Computed values

r²SCAN predicts that CsCuS in Cmcm (remark: without LO-TO splitting) has an ω_max(Γ) of 422 cm⁻¹.
r2SCAN+D3(BJ) predicts that δ-Sb2Te (-0.8% uniaxial deformation along [1-100]) has an average volume per atom of 31.7 Å3/atom.
LDA gives Mg2ZnAs2 in P3m1 ((0001)-plane biaxial strain: -2.25%) an E(ε) − E(0) of 9.750 meV per atom and an average in-plane normal stress (+ tensile, − compressive) of -3.730 GPa.
MACE-MPA-0 (machine-learned potential) gives PrNiSi2 in Amm2 (remark: without LO-TO splitting) an ω_max(Γ) of 474 cm⁻¹.
HSE06 gives NiS2 in Pa-3 (on the lattice of AgS2) a maximum atom-resolved spin moment of 1.626 μ_B. In experiments on unstrained NiS2 (phase not stated), the ordered moment is 1.17 μB (for Ni, composite of two coexisting orderings, below weak-ferromagnetic Curie point, non-unique structure model, neutron diffraction).
r2SCAN+rVV10 predicts that Ba2In2O5 in P4/mmm (remark: doubtful) has a hole effective mass m_h* harmonically averaged over directions of 0.759 m_e.
r²SCAN gives Li4CuSi in P4/mmm a density of states within about 0.2 eV of the Fermi energy of 0.298 states/eV per atom, a direction-averaged ω_p of 3.593 eV, an ω_p (basal plane) of 4.190 eV, a c-axis Drude plasma frequency of 1.900 eV, a directionally averaged resistivity–mean free path product of 21.91 10⁻¹⁶ Ω m² and a ρ_0λ within the basal plane of 16.29 10⁻¹⁶ Ω m².
r²SCAN gives Mn2OsAl3 in P4/mmm (remark: doubtful) an average volume per atom of 13.7 Å3/atom.
r²SCAN gives monoclinic Ba2BiTaO6 (+2% strain along the [001] axis, no transverse cell relaxation) (remark: without LO-TO splitting) an ω_max(Γ) of 755 cm⁻¹.
PET-MAD-S 1.6 (machine-learned potential) predicts that nine-layer rhombohedral BaRuO3 (-1.6% uniaxial deformation along [0001]) has an average volume per atom of 13.6 Å3/atom. When unstrained BaRuO3 (R-3m) is measured, the volume is 13.78 Å³/atom (diffraction).
PBEsol+U gives PbSn2ZnS4 in Cm a hole effective mass m_h* harmonically averaged over directions of 0.646 m_e.
r²SCAN gives Ta5Pd2 in I4/mmm ((001)-plane biaxial strain: +0.8%) (remark: without LO-TO splitting) an ω_max(Γ) of 186 cm⁻¹.
HSE06 predicts that Na2AgBi in Cmcm has a calculated minimum direct band gap of 1.004 eV and a hole effective mass m_h* harmonically averaged over directions of 0.380 m_e.
r2SCAN-L gives LuAgSSe in R-3m (+3% biaxial strain in the (11-20) plane) a calculated minimum direct band gap of 1.555 eV.
r2SCAN+rVV10 predicts that La2ZnCd in Pmm2 (on the lattice of La2ZnIn) has a density of states within about 0.2 eV of the Fermi energy of 0.971 states/eV per atom and an average v_F of 2.942 10⁵ m/s.
PET-MAD-S 1.6 (machine-learned potential) gives Zr2BTe in P6_3/mmc a formation enthalpy of -1.00 eV atom⁻¹.
GGA-PBEsol gives Y3NiZn2Al3 in P-62m (remark: without LO-TO splitting) an ω_max(Γ) of 303 cm⁻¹.
SevenNet-l3i5 (machine-learned potential) gives YMoSn in P4/nmm (remark: doubtful: it relaxed to a cell whose proportions differ from the given one's by over 8%) a formation enthalpy of -0.22 eV atom⁻¹.
TASK predicts that MgSc2GeN4 in I-42m has a hole effective mass m_h* harmonically averaged over directions of 3.972 m_e.
MACE-MPA-0 (machine-learned potential) gives MgMn4Sn in F-43m (remark: without LO-TO splitting) an ω_max(Γ) of 228 cm⁻¹.
PBEsol on HSE06 bands+SOC gives Rb2PtTe2 in Immm a spherically averaged electron mobility μ_n (300 K) of 28.59 cm2/V·s.
HSE12s gives PdPb2 in I4/mcm (remark: without LO-TO splitting) an ω_max(Γ) of 140 cm⁻¹.
HSE06 predicts that RbTlO in R3m has an effective mass of electrons of 0.29 m_e.
GGA-PBEsol gives Zr4CoPd in P4/mmm a lowest zone-center optical phonon frequency (negative if imaginary) of 64.70 cm⁻¹.
r²SCAN predicts that In2GaAsSb2 in P3m1 ((0001)-plane biaxial strain: +1.5%) has a calculated band-gap energy of 0.00 eV.
HSE06 predicts that LaAgIn2 in R3m (at the lattice parameters of SrAgIn2) has a density of states within about 0.2 eV of the Fermi energy of 0.622 states/eV per atom and an average v_F of 4.141 10⁵ m/s.
r²SCAN gives Na4ZnSb2 in R-3m a formation enthalpy of -0.48 eV atom⁻¹.
HSE06 gives InB4N3As2 in R3m a formation enthalpy of 0.14 eV atom⁻¹.
LDA gives Zr2HfGeO8 in I-4 a ZrGeO4–ZrHfO4 mixing energy (I41/a endmembers as reference) of -10.50 meV per atom.
HSEsol gives Sc2FePd in P4/mmm an average volume per atom of 15.8 Å3/atom.
PET-MAD-S 1.6 (machine-learned potential) predicts that KLiBe2Sb2 in P-3m1 has a Hill-averaged shear modulus G_H of 27.30 GPa, an E_VRH of 65.40 GPa, an elastic constant C11 of 98.44 GPa, an elastic constant C12 of 16.30 GPa, an elastic constant C13 of 12.80 GPa and an elastic constant C33 of 56.11 GPa.
rSCAN gives Ti4GaGe in P4/mmm (on the lattice of V4GaGe) a density of states within about 0.2 eV of the Fermi energy of 0.611 states/eV per atom.